{"formula": "HfSn4SSe9", "case": "2D slab", "xc": "HISS", "calculated widest band gap in the vicinity of the Fermi level [eV]": 1.287, "calculated occupied-unoccupied gap [eV]": 1.287}
{"formula": "Ag6SiSO8", "sg": "I4_1/amd", "case": "Na_{Ag} (5-fold site), substitution level 1/12", "xc": "N12", "calculated widest band gap in the vicinity of the Fermi level [eV]": 1.009, "calculated occupied-unoccupied gap [eV]": 0.354}
{"formula": "BaLaNO", "sg": "Pmc2_1", "xc": "HLE16", "calculated widest band gap in the vicinity of the Fermi level [eV]": 1.515, "calculated occupied-unoccupied gap [eV]": 1.515}
{"formula": "BN", "sg": "P-6m2", "case": "neutral V_{N} (site 1 of 2), 48 atoms per supercell", "xc": "HSE06", "calculated widest band gap in the vicinity of the Fermi level [eV]": 2.832, "calculated occupied-unoccupied gap [eV]": 0.724, "net μ_spin per cell [μ_B]": 1, "largest on-site spin moment [μ_B]": 0.098, "experiment": "undoped BN (P-6m2): optical gap 6.04 eV (deep-UV cryogenic micro-photoluminescence of the exciton)"}
{"formula": "ordered Mg0.5Cd0.5Se", "sg": "P-4m2", "case": "Bi_{Se}, substitution level 1/16", "xc": "WC", "calculated widest band gap in the vicinity of the Fermi level [eV]": 0.451, "calculated occupied-unoccupied gap [eV]": 0.070}
{"formula": "wurtz-stannite MgCu2SiSe4", "case": "W_{Si}, substitution level 1/4", "xc": "HSE06", "calculated widest band gap in the vicinity of the Fermi level [eV]": 1.576, "calculated occupied-unoccupied gap [eV]": 1.576, "net μ_spin per cell [μ_B]": 2, "largest on-site spin moment [μ_B]": 1.469}
{"formula": "BeCdSe2", "sg": "I-42d", "case": "neutral Be vacancy, 32-atom cell", "xc": "r2SCAN", "remark": "doubtful: the moment doesn't fit the electron count, so bands are partly filled on this k-mesh", "calculated widest band gap in the vicinity of the Fermi level [eV]": 2.046, "calculated occupied-unoccupied gap [eV]": 0.000}
{"formula": "double perovskite Bi2MnNiO6", "sg": "P2_1/c", "xc": "HISS", "calculated widest band gap in the vicinity of the Fermi level [eV]": 2.417, "calculated occupied-unoccupied gap [eV]": 2.417, "largest on-site spin moment [μ_B]": 2.898}
{"formula": "Zn5S4Te", "sg": "I-4", "case": "neutral H interstitial, 30-atom cell", "xc": "HSE06", "remark": "doubtful", "calculated widest band gap in the vicinity of the Fermi level [eV]": 1.361}
{"formula": "Ga4BAs5", "sg": "R3m", "case": "neutral Ga_{B}, 70 atoms per supercell", "xc": "HSE06", "calculated widest band gap in the vicinity of the Fermi level [eV]": 0.793, "calculated occupied-unoccupied gap [eV]": 0.793}
{"formula": "stannite Ag2ZnSnS4", "xc": "MGGAC", "calculated widest band gap in the vicinity of the Fermi level [eV]": 1.130, "calculated occupied-unoccupied gap [eV]": 1.130}
{"formula": "Ca2PbI6", "sg": "P-31m", "case": "neutral Pb_{Ca}, 27 atoms per supercell", "xc": "DD-r2SCANH", "calculated widest band gap in the vicinity of the Fermi level [eV]": 4.651, "calculated occupied-unoccupied gap [eV]": 4.651}
{"formula": "AgAlTe2", "sg": "I-42d", "case": "Ti_{Ag}, substitution level 1/8", "xc": "DD-r2SCANH", "remark": "doubtful: the moment doesn't fit the electron count, so bands are partly filled on this k-mesh", "calculated widest band gap in the vicinity of the Fermi level [eV]": 1.584, "calculated occupied-unoccupied gap [eV]": 0.000, "net μ_spin per cell [μ_B]": 2.75, "largest on-site spin moment [μ_B]": 1.875, "experiment": "undoped AgAlTe2 (chalcopyrite, I-42d): band gap 2.27 eV (direct)"}
{"formula": "ordered SiS0.5Se1.5", "sg": "Cm", "case": "Cl_{Se} (site 3 of 3), substitution level 1/18", "xc": "DSH", "calculated widest band gap in the vicinity of the Fermi level [eV]": 2.355, "calculated occupied-unoccupied gap [eV]": 1.537, "net μ_spin per cell [μ_B]": 1, "largest on-site spin moment [μ_B]": 0.147}
{"formula": "RaAg2SnS4", "sg": "I222", "case": "neutral Sn vacancy, 32-atom cell", "xc": "HSE06", "remark": "doubtful: the moment doesn't fit the electron count, so bands are partly filled on this k-mesh", "calculated widest band gap in the vicinity of the Fermi level [eV]": 1.034, "calculated occupied-unoccupied gap [eV]": 0.000, "net μ_spin per cell [μ_B]": 3.75, "largest on-site spin moment [μ_B]": 0.502}
{"formula": "Y7CoI12", "sg": "R-3", "case": "neutral V_{I} (site 1 of 2), 40 atoms per supercell", "xc": "r2SCAN+rVV10", "calculated widest band gap in the vicinity of the Fermi level [eV]": 0.215, "calculated occupied-unoccupied gap [eV]": 0.215}
{"formula": "GaAl5As3Sb3", "sg": "P3m1", "xc": "HSE06", "calculated widest band gap in the vicinity of the Fermi level [eV]": 0.757, "calculated occupied-unoccupied gap [eV]": 0.757}
{"formula": "m-LaVO4", "case": "Nb_{V}, substitution level 1/4", "xc": "DD-r2SCANH", "calculated widest band gap in the vicinity of the Fermi level [eV]": 6.230, "calculated occupied-unoccupied gap [eV]": 6.230, "experiment": "undoped LaVO4 (monoclinic monazite, P21/c): band gap 3.5 eV (powder)"}
{"formula": "Tl2PdBr4", "sg": "P4/mmm", "case": "neutral Br_{Pd}, 28 atoms per supercell", "xc": "HSE06", "calculated widest band gap in the vicinity of the Fermi level [eV]": 1.865, "calculated occupied-unoccupied gap [eV]": 0.000}
{"formula": "MgCdSi2P4", "sg": "I-4", "xc": "r2SCANh", "calculated widest band gap in the vicinity of the Fermi level [eV]": 2.202, "calculated occupied-unoccupied gap [eV]": 2.202}
{"formula": "Ga7N2P2As3", "sg": "P1", "xc": "HSE06", "calculated widest band gap in the vicinity of the Fermi level [eV]": 1.157, "calculated occupied-unoccupied gap [eV]": 1.157}
{"formula": "Na2SnBr4", "sg": "Cmmm", "case": "neutral Br vacancy (4-fold site), 28-atom cell", "xc": "HSE06", "calculated widest band gap in the vicinity of the Fermi level [eV]": 1.783, "calculated occupied-unoccupied gap [eV]": 0.884, "net μ_spin per cell [μ_B]": 1, "largest on-site spin moment [μ_B]": 0.187}
{"formula": "CdZn7S6Se2", "sg": "P1", "case": "neutral Zn vacancy (site 7 of 7), 32-atom cell", "xc": "AM05", "calculated widest band gap in the vicinity of the Fermi level [eV]": 1.955, "calculated occupied-unoccupied gap [eV]": 0.000}
{"formula": "NaAlSe2", "sg": "I-42d", "xc": "HSE06", "calculated widest band gap in the vicinity of the Fermi level [eV]": 3.698, "calculated occupied-unoccupied gap [eV]": 3.698}